Crystal & Symmetry & System & Theory & Remark & Result & experimental value \\
\hline
LiBi & P4/mmm & (110) surface, 11.8 Å film & r2SCAN+D3(BJ) & doubtful: it includes the strain energy of another functional's geometry & surface formation energy 0.50 J/m² & - \\
L12 ScAl3 & Pm-3m, cubic & neutral N at an interstitial site, 32-atom cell, Sc-rich & r²SCAN & - & formation energy E_f -0.60 eV & - \\
LiZn5 & P-62m & - & PBE & - & speed of sound (shear waves, polycrystal) 2.315 km/s; elastic-constant Debye temperature TD 313.8 K & - \\
ordered Hg0.25Zn0.75Te & Cm, monoclinic & - & Stillinger-Weber (force field) & - & volume per atom 29.6 Å³ per atom & - \\
Zr4AgCu(100) surface & C2/m, monoclinic & 5.7 Å film & PBEsol & - & average DOS within approximately ±0.2 eV of the Fermi level 1.962 states/eV per atom & - \\
TiMoN2 & P-6m2 & (11-20) surface, 5.2 Å film & RPBE & - & average DOS within approximately ±0.2 eV of the Fermi level 0.695 states/eV per atom & - \\
cubic perovskite SrTiO3 & - & - & r2SCAN0 & - & calculated band gap 4.32 eV & band gap = 3.25 eV (perovskite, ellipsometry) \\
TaNbCN(010) surface & Cm, monoclinic & 6.0 Å film & PBE & - & surface formation energy 2.75 J/m² & - \\
B2S2Te & I41md & Sn substituting for B, 1 in 12 & HSE03 & - & calculated maximum bandgap in the neighbourhood of the Fermi energy 0.840 eV; calculated HOMO-LUMO gap 0.347 eV; net spin magnetic moment per cell 0.999 μB; maximum local spin moment 0.197 μB & - \\
AgP2(001) surface & P21/c, monoclinic & 10.9 Å film & PBE+D3 & doubtful: the gap is so narrow that the bands may be crossed or inverted & calculated band gap 0.13 eV & - \\
ordered Mg0.5Zn0.5O & P3m1, trigonal & neutral Mg vacancy defect, under +2% of biaxial strain in the (0001) plane, 36-atom cell & HSE06+D3(BJ)-ATM & - & calculated maximum bandgap in the neighbourhood of the Fermi energy 2.759 eV; calculated HOMO-LUMO gap 0.297 eV; net spin magnetic moment per cell 2 μB; maximum local spin moment 0.458 μB & Mg0.5Zn0.5O (alloy): band gap = 4.5 eV (film) \\
chi-WCo3(0001) surface & - & 4.0 Å film & PBEsol & - & magnetization M 0.48 μ_B/atom & - \\
CdHgSeTe & P3m1 & (11-20) surface, 4.4 Å film & PBEsol & doubtful: it includes the strain energy of another functional's geometry & surface formation energy 0.26 J/m² & - \\
ordered ZnSn0.5Si0.25Ge0.25N2 & P1, triclinic & - & PET-MAD-S 1.6 (machine-learned potential) & - & volume per atom 12.1 Å³ per atom & - \\
AuO2 & I41/amd, tetragonal & - & PBEsol & - & cell parameter a 4.157 Å; unit-cell parameter c 9.479 Å; mass per unit volume 9.285 g/cm3; mean nearest-neighbor separation 2.006 Å; closest atom–atom distance 2.006 Å & - \\
Ga2Al2GeO8 & C2/m & (001) surface, 22.9 Å film & PBEsol & - & electron affinity (EA) 5.25 eV & - \\